formula & symmetry & system & measured & functional & remark & result \\
\hline
Hf4ZnPbC2 & P-6m2 & - & - & revPBE & - & near-Fermi-level density of states (DOS, window half-width ≈ 0.2 eV) 0.388 states/eV per atom \\
RuAl2 & P4/mmm & - & - & revPBE & - & near-Fermi-level density of states (DOS, window half-width ≈ 0.2 eV) 0.367 states/eV per atom; avg. Fermi velocity v$_{F}$ 8.187 10⁵ m/s; arithmetic mean of the Voigt and Reuss shear moduli 71.51 GPa; Hill Young's modulus E$_{H}$ 180.8 GPa; C11 239.8 GPa; C12 32.31 GPa \\
tetragonal TiCrN$_{2}$ & P4/mmm, No. 123 & at the lattice parameters of TiMoN$_{2}$ & - & optB86b-vdW & - & near-Fermi-level density of states (DOS, window half-width ≈ 0.2 eV) 0.380 states/eV per atom; avg. Fermi velocity v$_{F}$ 5.087 10⁵ m/s; spin polarization ratio near the Fermi energy -11.38 %; maximum local spin moment 2.510 μB \\
Pt2NiCuAl5 & P3m1 & - & - & PBE & - & near-Fermi-level density of states (DOS, window half-width ≈ 0.2 eV) 0.526 states/eV per atom \\
hexagonal ZrSSe & P$\bar{6}$m2, No. 187 & at the lattice parameters of MoSSe & - & optB88-vdW & - & near-Fermi-level density of states (DOS, window half-width ≈ 0.2 eV) 0.490 states/eV per atom \\
TiTaRu2 & P4/mmm & -0.5% uniaxial strain along [001] & - & PBEsol & - & near-Fermi-level density of states (DOS, window half-width ≈ 0.2 eV) 0.780 states/eV per atom; avg. Fermi velocity v$_{F}$ 3.053 10⁵ m/s; E$_{strained}$ − E$_{unstrained}$ 0.170 meV per atom; axial stress under uniaxial loading (tensile positive) -0.422 GPa \\
cubic HfRh$_{3}$ & Pm$\bar{3}$m, No. 221 & under an applied pressure of 15 GPa & HfRh3 (Pm-3m) at ambient pressure: melting point = 2278 K (quoted from Okamoto's review of the experimental Hf-Rh phase diagram) & PBEsol & - & near-Fermi-level density of states (DOS, window half-width ≈ 0.2 eV) 0.782 states/eV per atom; avg. Fermi velocity v$_{F}$ 4.736 10⁵ m/s; m.p. 2851 K \\
TiWRu3Ni3 & Pmm2 & - & - & rSCAN & - & near-Fermi-level density of states (DOS, window half-width ≈ 0.2 eV) 0.906 states/eV per atom \\
NiAs-type SnCu & - & uniaxially strained by -4.5% along [0001], zero transverse strain & - & r2SCAN+SOC & - & near-Fermi-level density of states (DOS, window half-width ≈ 0.2 eV) 0.295 states/eV per atom; avg. Fermi velocity v$_{F}$ 12.08 10⁵ m/s; axial stress under uniaxial loading (tensile positive) -9.440 GPa \\
tetragonal Ba$_{2}$FeNbO$_{6}$ & P4/mmm, No. 123 & - & - & PBEsol & - & near-Fermi-level density of states (DOS, window half-width ≈ 0.2 eV) 0.256 states/eV per atom; spin polarization ratio near the Fermi energy -45.25 %; maximum local spin moment 3.369 μB \\
cubic Ru$_{2}$TaSn & Fm$\bar{3}$m, No. 225 & at the lattice parameters of Ru$_{2}$FeSn & - & PBE & - & near-Fermi-level density of states (DOS, window half-width ≈ 0.2 eV) 0.984 states/eV per atom; avg. Fermi velocity v$_{F}$ 2.533 10⁵ m/s \\
orthorhombic ZrTaC$_{2}$ & Pmm2, No. 25 & +1% equibiaxial strain in (010) & - & PBE & - & near-Fermi-level density of states (DOS, window half-width ≈ 0.2 eV) 0.685 states/eV per atom; avg. Fermi velocity v$_{F}$ 3.099 10⁵ m/s; E$_{strained}$ − E$_{unstrained}$ 4.165 meV per atom; average of the two in-plane principal stresses (tension taken as positive) 5.278 GPa \\
tetragonal LaIrGe$_{3}$ & I4mm, No. 107 & - & - & PBE & - & near-Fermi-level density of states (DOS, window half-width ≈ 0.2 eV) 0.301 states/eV per atom; polarization-averaged intraband plasma energy 3.602 eV; ω$_{p}$ (basal plane) 3.435 eV; intraband plasma energy for polarisation parallel to the c axis 3.913 eV; bulk resistivity × MFP, directional mean 22.30 10⁻¹⁶ Ω m²; product of resistivity and electron mean free path in the ab plane 25.10 10⁻¹⁶ Ω m² \\
tetragonal AgGa$_{2}$ & P4/mmm, No. 123 & - & - & WC & - & near-Fermi-level density of states (DOS, window half-width ≈ 0.2 eV) 0.346 states/eV per atom; avg. Fermi velocity v$_{F}$ 9.647 10⁵ m/s \\
rhombohedral Ge$_{5}$Si$_{2}$C$_{3}$ & R3m, No. 160 & +1.2% shear deformation between [0001] and [11$\bar{2}$0] & - & GFN1-xTB (tight binding) & - & near-Fermi-level density of states (DOS, window half-width ≈ 0.2 eV) 0.102 states/eV per atom; E$_{strained}$ − E$_{unstrained}$ -1.945 meV per atom; τ -0.684 GPa \\
L12 Fe$_{3}$Ni & - & - & - & WC & - & near-Fermi-level density of states (DOS, window half-width ≈ 0.2 eV) 1.317 states/eV per atom; avg. Fermi velocity v$_{F}$ 2.703 10⁵ m/s; spin polarization ratio near the Fermi energy -41.58 %; maximum local spin moment 2.534 μB \\
Mn2PtPd5 & P4/mmm & - & - & rSCAN & - & near-Fermi-level density of states (DOS, window half-width ≈ 0.2 eV) 0.821 states/eV per atom; spin polarization ratio near the Fermi energy -22.11 %; maximum local spin moment 4.145 μB \\
bcc Fe & Im-3m & - & shear modulus = 80 GPa (α, 298 K), Young's modulus = 200 GPa (bcc, 298 K), C11 = 237 GPa (α, single crystal) & PBE & - & near-Fermi-level density of states (DOS, window half-width ≈ 0.2 eV) 0.958 states/eV per atom; avg. Fermi velocity v$_{F}$ 3.874 10⁵ m/s; spin polarization ratio near the Fermi energy 44.47 %; arithmetic mean of the Voigt and Reuss shear moduli 80.61 GPa; Hill Young's modulus E$_{H}$ 211.6 GPa; C11 271.6 GPa \\
cubic Sc$_{3}$BPb & Pm$\bar{3}$m, No. 221 & +3% shear deformation between [110] and [001] & - & LDA & - & near-Fermi-level density of states (DOS, window half-width ≈ 0.2 eV) 0.281 states/eV per atom; E$_{strained}$ − E$_{unstrained}$ 3.507 meV per atom; τ 1.956 GPa \\
hexagonal MoRu & P$\bar{6}$m2, No. 187 & +0.8% equibiaxial strain in (0001) & - & LDA & - & near-Fermi-level density of states (DOS, window half-width ≈ 0.2 eV) 0.927 states/eV per atom; avg. Fermi velocity v$_{F}$ 4.997 10⁵ m/s; E$_{strained}$ − E$_{unstrained}$ 3.672 meV per atom; average of the two in-plane principal stresses (tension taken as positive) 4.728 GPa \\
tetragonal LiCuPbN$_{2}$ & P$\bar{4}$m2, No. 115 & under an applied pressure of 12 GPa & - & LAK & doubtful & near-Fermi-level density of states (DOS, window half-width ≈ 0.2 eV) 0.076 states/eV per atom \\
orthorhombic WMo$_{2}$ & Fmmm, No. 69 & at the lattice parameters of NbMo$_{2}$ & - & revTPSS & - & near-Fermi-level density of states (DOS, window half-width ≈ 0.2 eV) 0.547 states/eV per atom; avg. Fermi velocity v$_{F}$ 7.298 10⁵ m/s \\
monoclinic TaNb$_{3}$VN$_{5}$ & Cm, No. 8 & -3.6% equibiaxial strain in (001) & - & PBE & - & near-Fermi-level density of states (DOS, window half-width ≈ 0.2 eV) 0.140 states/eV per atom \\
rhombohedral ZrTiN$_{2}$ & R$\bar{3}$m, No. 166 & - & - & PBEsol & - & near-Fermi-level density of states (DOS, window half-width ≈ 0.2 eV) 0.384 states/eV per atom; avg. Fermi velocity v$_{F}$ 6.966 10⁵ m/s \\